revTPSS gives HfNbO4 [P-4m2] (at 3 GPa) an electronic density of states near the Fermi level (within about 0.2 eV) of 0.660 states/eV per atom.
PBEsol predicts that AlIn3AsSb3 [R3m] has an E_form of -0.10 eV atom⁻¹.
r2SCAN predicts that inverse spinel MgGa2O4 [Imma] has a computed band gap of 3.40 eV.
PBE gives GeSiO4 [P321] (-2.4% biaxial strain in the (0001) plane) an effective mass of electrons of 0.56 m0.
PBE predicts that rhombohedral ordered InP0.125As0.875 [R3] (uniaxially strained by +1.5% along [1-100]) has a lattice parameter a of 10.74 angstrom, a lattice constant c of 13.01 angstrom, a density of 5.701 g cm⁻³, an average nearest-neighbor distance of 2.640 angstrom, a shortest As–neighbor distance in the first coordination shell of 2.649 angstrom and a maximum distance from As to its first-shell neighbors of 2.750 angstrom.
PBEsol gives trigonal ordered Ge0.25Si0.75 [P3m1] (at 2 GPa) a computed Eg (direct) of 0.695 eV.
RPBE predicts that Ca3AsSb [Pmm2] (+2% biaxial strain in the (001) plane, other dimensions held) (remark: doubtful) has a directionally averaged hole effective mass (harmonic mean) of 0.784 m0.
BLYP predicts that rhombohedral ordered Sn0.5Si0.5C [R3m] has a total (electronic + ionic) dielectric constant of 12.3.
RPBE gives Be2Cd2HgSe5 [P3m1] (remark: doubtful: the gap is so narrow that the bands may be inverted) a directionally averaged hole effective mass (harmonic mean) of 0.167 m0.
PBEsol predicts that tetragonal MnO2 [P4_2/mnm] (in the TcO2 lattice) has a net spin moment of 0.99 Bohr magnetons per atom.
rev-vdW-DF2 gives trigonal WMoSTe3 [P3m1] (uniaxially strained by +1% along [11-20]) a lattice parameter a of 3.439 angstrom, a lattice constant c of 13.64 angstrom, a density of 8.208 g cm⁻³, an average nearest-neighbor distance of 2.631 angstrom, a shortest S–neighbor distance in the first coordination shell of 2.459 angstrom and a maximum distance from S to its first-shell neighbors of 2.467 angstrom.
LDA (VWN) gives HfNb2C3 [C2/m] an electronic density of states near the Fermi level (within about 0.4 eV) of 0.321 states/eV per atom.
PBE+D3(BJ) gives monoclinic Zr2WMoS8 [Pm] (biaxially strained by +2% in the (001) plane) a maximum distance from Zr to its first-shell neighbors of 2.623 angstrom and a strain perpendicular to the (001) plane of -1.025 %.
r2SCAN gives Pd2Si [Pnnm] an E_form of -0.41 eV atom⁻¹. In the lab, Pd2Si (P-62m) shows a formation enthalpy of -0.8297 eV/atom.
PBE+D3(BJ) gives Cu2WS2Se2 [Fmm2] (+1.6% uniaxial strain along [010]) a volume per atom of 21.8 Å3/atom.
PBE predicts that cubic SrTiO3 [Pm-3m] (+2% biaxial strain in the (110) plane, other dimensions held) (remark: without LO-TO splitting) has a highest-frequency Γ mode without LO–TO splitting of 486 1/cm. When unstrained SrTiO3 (cubic perovskite, Pm-3m) is measured, the highest zone-centre phonon is 546.1 cm⁻¹ (single crystal, 300 K, FTIR reflectivity).
LDA gives rhombohedral NaLiNb2S6 [R32] (remark: doubtful) an electronic density of states near the Fermi level (within about 0.2 eV) of 0.130 states/eV per atom.
PBEsol gives rhombohedral CsAsF6 [R-3] a lowest zone-center optical phonon frequency (negative if imaginary) of 47.33 1/cm, a mean high-frequency relative permittivity of 2.074, an orientationally averaged refractive index in the long-wavelength limit of 1.440 and an optical anisotropy Δn (ne − no) of 0.013.
GW (G₀W₀@PBE) gives rutile ZnF2 (uniaxially strained by +3% along [001]) a computed band gap of 6.73 eV. Measurements on unstrained ZnF2 (P42/mnm) find a band gap of 7.0 eV.
r2SCAN gives trigonal ordered Cd0.2Zn0.8S [P3m1] a lattice parameter a of 3.862 angstrom, a lattice constant c of 31.98 angstrom, a density of 4.295 g cm⁻³, an average nearest-neighbor distance of 2.349 angstrom, a shortest S–neighbor distance in the first coordination shell of 2.322 angstrom and a maximum distance from S to its first-shell neighbors of 2.531 angstrom.
PET-OMat-S (machine-learned potential) predicts that tetragonal K3Cd2Cl7 [I4/mmm] has a volume per atom of 30.2 Å3/atom.
LDA predicts that monoclinic HfMoO4 [P2_1] has an E_form of -3.06 eV atom⁻¹.
PET-MAD-S 1.6 (machine-learned potential) gives YB4 [P4/mbm] a volume per atom of 10.2 Å3/atom. As measured, it has a volume of 10.16 Å³/atom (diffraction).
PBE+D3(BJ) predicts that Zn2SSe [P-4m2] has a computed band gap of 1.82 eV.